Computed values

monoclinic Co3PtCu4 (P2/m), -0.8% (001) biaxial strain by DFT (PBEsol) -> average volume per atom 11.5 Å^3/atom
tetragonal InScAl2N4 (I-4m2) by r2SCAN meta-GGA -> average volume per atom 10.3 Å^3/atom
orthorhombic Ag2AsOF5 (Imm2) by MS-PBEl -> average volume per atom 18.6 Å^3/atom
orthorhombic AgTeS2 (Pmn21), pressure: 2 GPa by MACE-MPA-0 (machine-learned potential) -> average volume per atom 24.1 Å^3/atom
C11b Cr2Al, under uniaxial strain of -2% in the [100] direction by r2SCAN meta-GGA -> average volume per atom 12.2 Å^3/atom
monoclinic Ba6Se4S (C2/m), -1% (100) biaxial strain by r2SCAN meta-GGA -> average volume per atom 38.8 Å^3/atom
orthorhombic ordered Si2.5Ge0.5C2 (Imm2), under uniaxial strain of -2% in the [100] direction by DFT (PBEsol) -> average volume per atom 11.7 Å^3/atom
trigonal Hg2CdTe3 (P-3m1) by HSE06 hybrid DFT -> average volume per atom 28.1 Å^3/atom
γ-Si3N4 (Fd-3m), under uniaxial strain of +1.6% in the [110] direction by PET-OMAD-S (machine-learned potential) -> average volume per atom 8.4 Å^3/atom; vs experiment: unstrained Si3N4 (P63/m): volume = 10.39 Å³/atom (200 K, diffraction)
monoclinic Mo2Cr2C3 (C2/m), under uniaxial strain of +1.5% in the [010] direction by SevenNet-l3i5 (machine-learned potential) -> average volume per atom 11.0 Å^3/atom
monoclinic ReSnTeS2Se (Cm), +1.5% (010) biaxial strain by PET-OMAD-S (machine-learned potential) -> average volume per atom 24.2 Å^3/atom
tetragonal Li4SnS4 (I-42m) by WC -> average volume per atom 21.4 Å^3/atom
Sc2RhCoGa4 (Amm2) by MACE-MPA-0 (machine-learned potential) -> average volume per atom 16.1 Å^3/atom
tetragonal AgCu2Cl4 (P-42m), pressure: 4 GPa by GFN1-xTB (tight binding) -> average volume per atom 21.8 Å^3/atom
tetragonal Mg2GdAg (I4/mmm) by r2SCAN meta-GGA -> average volume per atom 22.0 Å^3/atom
RuCu3Al3 (R3m) by PET-MAD-S 1.6 (machine-learned potential) -> average volume per atom 13.5 Å^3/atom